At the r2SCAN+rVV10 level, trigonal ZrSnSeTe3 (space group No. 156) shows a lowest optical phonon at the zone centre (negative if imaginary) of 18.21 cm⁻¹.
According to HSE06, orthorhombic YMn2Si2 (space group No. 69) (remark: doubtful) has a volume of 17.9 Å³/atom.
According to PBEsol+D3(BJ)+U, tetragonal Mg2CdZnS4 (space group No. 121) has a volume of 21.4 Å³/atom.
According to AM05, hexagonal ZrPt3Si2 (space group No. 191) has a volume of 15.9 Å³/atom.
According to HISS, triclinic RbSnInBr5Cl (space group No. 1) (remark: doubtful: the cells may differ in a second way, such as a distortion that only some of them made, so their differences needn't come from the stated change) has a volume of 37.5 Å³/atom.
At the PBEsol level, rhombohedral Ti2Pt2GeC (space group No. 160) shows a formation energy of -0.15 eV/atom.
At the HSE06 level, t-hafnium dioxide ([001]–[110] shear strain: +3.6%) shows a mean distance to the nearest neighbour of 2.058 Å, a shortest distance from O to its first shell of neighbours of 2.058 Å and a longest distance from O to its first shell of neighbours of 2.067 Å.
At the WC level, orthorhombic BaCaZnBiAs (space group No. 36) (remark: doubtful: it includes the strain energy of another functional's geometry) shows a formation energy of -0.85 eV/atom.
At the PET-OMAD-S (machine-learned potential) level, trigonal Al2AsSb (space group No. 156) shows a shear modulus (Hill average) of 29.39 GPa, a Young's modulus (Hill average) of 75.24 GPa, an elastic constant C11 of 97.01 GPa, an elastic constant C12 of 40.06 GPa, an elastic constant C13 of 31.17 GPa and an elastic constant C33 of 115.1 GPa.
In the lab, unstrained ZrAl2 (P63/mmc) shows a band gap of 0 eV (a metal, no gap). At the HSE06 level, ZrAl2 (space group P6/mmm) (-1.5% uniaxial strain along [1-100]) shows a calculated band gap of 0.00 eV.
In the lab, unstrained Ta2AlC (211 MAX phase, P63/mmc) shows a band gap of 0 eV (a metal, no gap). According to LDA, Ta2AlC MAX phase (space group No. 194) (under biaxial strain of -1% in the (11-20) plane) has a calculated band gap of 0.00 eV.
At the r2SCAN+rVV10 level, trigonal HfZrS2Te2 (space group No. 164) (under biaxial strain of +1% in the (0001) plane) shows a volume of 26.8 Å³/atom.
According to r2SCAN, hexagonal WNi2 (space group No. 191) has an elastic Debye temperature of 399.0 K.
At the r2SCAN level, monoclinic Ba2Sb2Se5 (space group No. 14) shows a calculated smallest direct gap of 1.530 eV.
According to PBEsol, rhombohedral Mg2RuGa3 (space group No. 166) has a resistivity times mean free path, ρλ (in the basal plane) of 14.75 10⁻¹⁶ Ω m², a resistivity times mean free path, ρλ (along c) of 18.86 10⁻¹⁶ Ω m², a Poisson's ratio (Hill average) of 0.251, a longitudinal speed of sound in a polycrystal of 5.507 km/s, a transverse speed of sound in a polycrystal of 3.176 km/s and an elastic Debye temperature of 414.2 K.
When InSb (F-43m) is measured, the volume is 33.98 Å³/atom (diffraction). According to PBEsol, zinc-blende InSb (space group F-43m) has a volume of 34.7 Å³/atom.